Compound; Space group; System; Method; Remark; Result; experiment
CoNiSi4; P4/mmm; (101) surface, 12.3 Å film; DFT-PBEsol; -; surface formation energy 1.56 J/m2; -
3R-MoSe2; -; two-dimensional crystal, 2-layer-thick film; DFT (LDA); doubtful; E_vac − E_VBM 5.31 eV; -
SnGeSi3; Cm; Sb substituting for Sn (next to 4 Si), 1 in 6; DFT-PBEsol; -; "lattice parameter a 13.26 Å; b lattice parameter 4.047 Å; unit-cell edge length c 9.849 Å; mean distance between the dopant and its 4 nearest neighbours 2.602 Å; relative variation of the volume per atom -0.102 %"; -
fcc Ni; -; -; DFT (LDA); -; net spin moment 0.65 μB per atom; saturation moment per atom 0.6 μB (bulk value)
graphite (C); P63/mmc; sheet, 3 layers; rev-vdW-DF2; -; workfunction 4.47 eV; C (graphene, P63/mmc): work function 4.34 eV (monolayer, film)
ordered InP0.5As0.5; P-4m2; neutral P antisite on the In site, 32 atoms per supercell, pure elements as reference; DFT-PBE; -; E_f 2.01 eV; -
SnGeSi4(010) slab; Imm2; H-capped slab of thickness 4.0 Å; DFT-PBEsol; -; electron affinity (EA) 3.27 eV; -
PdFe3; Cmmm; -; DFT-PBE; -; "density of states N(E) averaged over approximately E_F ± 0.2 eV 0.824 states/eV per atom; average electron speed at the Fermi level 3.428 10⁵ m/s; spin polarization near the Fermi level -52.84 %; highest spin magnetic moment among all atomic sites 2.759 Bohr magnetons"; -
In2Ni3Sb2(010) slab; Cm; film 4.1 angstroms in thickness; DFT (LDA); doubtful: it includes the strain energy of another functional's geometry; surface formation energy 1.22 J/m2; -
orthorhombic GeS; Pnma; Li substituting for Ge, 12.5% Li; DFT (r2SCAN); -; calculated E_gap (HOMO-LUMO) 0.000 eV; -
SnPbSTe(11-20) slab; R3m; film 6.6 angstroms in thickness; HSE06@PBE; -; calculated minimum vertical band gap 1.073 eV; -
Zr3Si(100) slab; P4_2/n; film 10.9 angstroms in thickness; r2SCAN+D3(BJ); -; density of states N(E) averaged over approximately E_F ± 0.2 eV 1.015 states/eV per atom; -
HfMoN2; P-6m2; (11-20) surface, 8.8 Å film; DFT-PBE; -; density of states N(E) averaged over approximately E_F ± 0.2 eV 0.439 states/eV per atom; -
Al2GaP3; P3m1; neutral P antisite on the Ga site, 24 atoms per supercell, pure elements as reference; DFT (r2SCAN); doubtful: it includes the strain energy of another functional's geometry; E_f 3.02 eV; -
Ag2ReCl6; R-3; neutral Ag antisite on the Re site, 36 atoms per supercell, pure elements as reference; PET-OMat-S (machine-learned potential); "not the ground state; doubtful: it includes the strain energy of another functional's geometry"; E_f 1.29 eV; -
ordered MgS0.5Te0.5(11-20) slab; P3m1; film 8.6 angstroms in thickness; DFT (LDA); doubtful: it includes the strain energy of another functional's geometry; surface formation energy 0.46 J/m2; -
Al5BP6; Cm; neutral Al self-interstitial, simulation box of 36 atoms; SCAN; -; "total magnetization of the cell 1 Bohr magnetons; highest spin magnetic moment among all atomic sites 0.069 Bohr magnetons"; -
GaIn2P2As(010) slab; Imm2; film 8.2 angstroms in thickness; PBE0@PBE; -; E_vac − E_VBM 5.75 eV; -
ordered Cd0.75Mg0.25S0.5Se0.5; Cmm2; neutral missing Cd atom (site 2 of 2), 32 atoms per supercell, pure elements as reference; MACE-MPA-0+D3(BJ) (machine-learned potential); -; E_f 2.55 eV; -
NiPdGe2(010) slab; Pmc2_1; film 6.0 angstroms in thickness; PET-OMat-S (machine-learned potential); -; surface formation energy 1.26 J/m2; -
ordered MoS1.5Se0.5; P3m1; neutral Se self-interstitial, simulation box of 24 atoms; optB88-vdW; -; calculated E_gap (HOMO-LUMO) 0.000 eV; -
In2BPSb2; P3m1; (11-20) surface, 8.4 Å film; DFT-PBEsol; -; E_vac − E_VBM 4.60 eV; -
MoNbSe2Te2; P-6m2; -; PBE+D3(BJ); -; ΔE_f -0.57 eV atom⁻¹; -
rhombohedral GeSe(11-20) slab; -; film 15.7 angstroms in thickness; HSE06@PBE; -; electron affinity (EA) 4.05 eV; GeSe (Pnma): electron affinity 4.27 eV (ionisation energy less the band gap)
ordered CuGa0.5Al0.5S2; I-4; neutral missing Cu atom (site 2 of 2), (001)-oriented, in-plane biaxial strain of +2.25%, supercell size 32 atoms; DFT-PBE; doubtful: the moment doesn't fit the electron count, so bands are partly filled on this k-mesh; "total magnetization of the cell 0.881 Bohr magnetons; highest spin magnetic moment among all atomic sites 0.087 Bohr magnetons"; -
PbS(10-10) slab; P6_3mc; film 3.6 angstroms in thickness; hybrid DFT (HSE06); -; electron affinity (EA) 3.16 eV; PbS (Fm-3m): electron affinity 4.6 eV (300 K)
alpha-TeI; P-1; sheet, 1 layer; PBE+D3(BJ); -; calculated energy band gap 0.82 eV; bulk TeI (α, P-1): optical gap 1.0 eV (powder, diffuse reflectance)
AlGa2As2Sb(100) slab; Pmn2_1; film 8.2 angstroms in thickness; HSE06@PBE; -; electron affinity (EA) 3.78 eV; -
ordered InAs0.5Sb0.5(100) slab; Pmn2_1; film 4.5 angstroms in thickness; HSEsol; -; calculated minimum vertical band gap 1.980 eV; InAs0.5Sb0.5 (alloy, zinc blende, F-43m): band gap 0.11 eV (film, 5 K, magneto-infrared transmission)
ordered ZnSnSe1.5Te1.5; Cm; two-dimensional crystal, thickness 1 layer; PBE+D3(BJ); doubtful; workfunction 4.72 eV; -
ordered Zr0.25Ti0.75N; Pm-3m; neutral missing Zr atom, simulation box of 32 atoms; DFT (r2SCAN); -; "mean radial displacement of the defect's first coordination shell (positive outward) -0.017 Å; maximum host-atom displacement Δr_max 0.121 Å"; -
WNbTe4; -; neutral Te vacancy (next to 1 Nb and 2 W) in a sheet, 36-atom cell; r2SCAN+D3(BJ); -; density of states N(E) averaged over approximately E_F ± 0.4 eV 0.447 states/eV per atom; -